Computed values

Crystal	Space group	Case	experiment	Functional	Remark	Result
sphalerite-structure GaN:(Zn,Si) with 25 at.% Zn and 25 at.% Si relative to all cations	-	stress-free, one quasi-random Ga24Zn12Si12N48 cell	-	PBEsol	not checked against measurements	lattice parameter a 4.430 Å
zinc blende GaN with Mg on 25% of the cation sites and Hf on 25% of the cation sites	-	stress-free, one quasi-random Ga24Mg12Hf12N48 cell	-	LDA	not checked against measurements	lattice parameter a 4.614 Å
D011 Al3Ni	-	-	a = 6.61 Å (ε, oP16, on the paper's own axes)	RPBE	-	lattice parameter a 6.667 Å; unit-cell parameter b 7.4381 Å; c-axis length 4.8545 Å
wurtzite AlN with Si on 2.08% of the cation sites and C on 2.08% of the anion sites	-	stress-free, one quasi-random Al47SiCN47 cell	-	HSE06	not checked against measurements	lattice parameter a 3.105 Å; unit-cell parameter c 4.969 Å
rutile TiO2 with 1 Nd_Ti and 1 H_i per 8-f.u. cell	-	lowest arrangement found, stress-free, space group P1, the ideal rutile cell's axes a ≤ b	-	LDA	not checked against measurements; the rutile cell is partly reconstructed	lattice parameter a 4.634 Å; unit cell parameter b 4.764 Å; c-axis length 3.015 Å; volume per formula unit 33.18 Å3; largest absolute difference between a cell angle and 90° 4.3 degrees
wurtzite Al0.67Sc0.33N containing 8.33 at.% gallium relative to total cations	-	(0001) film at -1% biaxial strain, one quasi-random Al28Sc16Ga4N48 cell	-	r²SCAN	not checked against measurements	lattice parameter a 3.236 Å; unit-cell parameter c 5.097 Å
Zn/Si co-substituted wurtzite Al0.67Sc0.33N with cation-site fractions of 4.17% Zn and 4.17% Si	-	stress-free, one quasi-random Al28Sc16Si2Zn2N48 cell	-	PBEsol	not checked against measurements	lattice parameter a 3.262 Å; unit-cell parameter c 4.995 Å
CsCl-type YTl	-	-	a = 3.751 Å (CsCl type, 298 K)	RPBE	-	lattice parameter a 3.848 Å
layered hexagonal (held flat) GaN with Mg on 16.7% of the cation sites and Hf on 16.7% of the cation sites	-	stress-free, one quasi-random Ga32Mg8Hf8N48 cell	-	LDA	not checked against measurements	lattice parameter a 3.404 Å; unit-cell parameter c 4.531 Å
SrAuSi3	I4mm	-	a = 4.409, c = 9.947 Å	r²SCAN	-	lattice parameter a 4.423 Å; c-axis length 9.923 Å
NaCl-type AlN with La substituting 4.17% of the cations	-	stress-free, one quasi-random Al46La2N48 cell	-	PBEsol	not checked against measurements	lattice parameter a 4.123 Å
wurtzite GaN containing 16.7 at.% scandium relative to total cations	-	stress-free, one quasi-random Ga40Sc8N48 cell	-	LDA	-	lattice parameter a 3.208 Å; unit-cell parameter c 5.156 Å
layered hexagonal (held flat) AlN with Zn on 16.7% of the cation sites and Ti on 16.7% of the cation sites	-	stress-free, one quasi-random Al32Zn8Ti8N48 cell	-	PBEsol	not checked against measurements	lattice parameter a 3.348 Å; unit-cell parameter c 4.238 Å
ditungsten carbide (W2C)	P-31m	-	a = 5.184, c = 4.721 Å (ε-Fe2N type, powder, quenched from 2370-2670 K, neutron diffraction)	r²SCAN	-	lattice parameter a 5.234 Å; c-axis length 4.748 Å
Ta4AlC3 MAX phase	-	-	a = 3.1, c = 24.1 Å (α)	r²SCAN	-	lattice parameter a 3.124 Å; c-axis length 24.173 Å
wurtzite Al0.75Sc0.25N containing 8.33 at.% boron relative to total cations	-	(0001) film at +3% biaxial strain, one quasi-random Al32Sc12B4N48 cell	-	PBEsol	not checked against measurements	lattice parameter a 3.307 Å; unit-cell parameter c 4.767 Å